According to EAM (force field), A15 AuTa3 has an atomic volume of 18.9 Å³/atom. Measurements on it find a volume of 17.78 Å³/atom (diffraction).
At the r2SCAN level, rocksalt indium monotelluride (+2.4% (111) biaxial strain) shows an atomic volume of 30.9 Å³/atom. In the lab, unstrained InTe (Fm-3m) shows a volume of 29.22 Å³/atom (diffraction).
At the r2SCAN level, Ca2In4SiGe3 (Cm) shows an atomic volume of 24.9 Å³/atom.
At the r2SCAN level, CoFeSc3Mg (I4/mmm) (remark: doubtful: the cells may be in different spin or electronic states, so their differences needn't come from the stated change) shows an atomic volume of 17.8 Å³/atom.
At the PBEsol level, Ir2Ru (I4/mmm) shows an atomic volume of 13.8 Å³/atom.
According to HSEsol, NiPtSi (P3m1) has an atomic volume of 13.0 Å³/atom.
According to PBEsol, CuRh2Hf (P4/mmm) has an atomic volume of 14.3 Å³/atom.
According to PET-OMat-S (machine-learned potential), Al2TeSe4 (I4/m) (at 1.5 gigapascals) has an atomic volume of 26.2 Å³/atom.
At the PBEsol level, InMgNb4Hf4 (Cmmm) shows an atomic volume of 19.8 Å³/atom.
At the HSEsol level, La3PSeS (C2) shows an atomic volume of 26.3 Å³/atom.
At the PET-OMat-S (machine-learned potential) level, Sn4NiPd (P4/mmm) shows an atomic volume of 22.2 Å³/atom.
According to LDA, Ni5Al3 (Cmmm) (+2% biaxial strain in the (100) plane) has an atomic volume of 11.1 Å³/atom.